First-principles data

At the LAK level, Se [Pbam] shows an average DOS within approximately ±0.2 eV of the Fermi level of 0.465 states/eV per atom.
At the PBEsol level, chalcopyrite AgGaSe₂ [I-42d] shows a mean atomic volume of 24.3 A^3/atom. Experiment gives it a volume of 24.26 Å³/atom (diffraction).
According to SevenNet-0 (machine-learned potential), rhombohedral Ba₂BiSbO₆ has an energy relative to the Fm-3m phase of -8.38 meV atom⁻¹.
According to PBE, Co₂Ni₂GeSi₃ [Pm] (biaxially strained by -1.5% in the (001) plane, cell otherwise fixed) has an average DOS within approximately ±0.2 eV of the Fermi level of 0.368 states/eV per atom, a ΔE vs. the undeformed cell of 7.659 meV atom⁻¹ and an average in-plane normal stress (+ tensile, − compressive) of -6.610 GPa.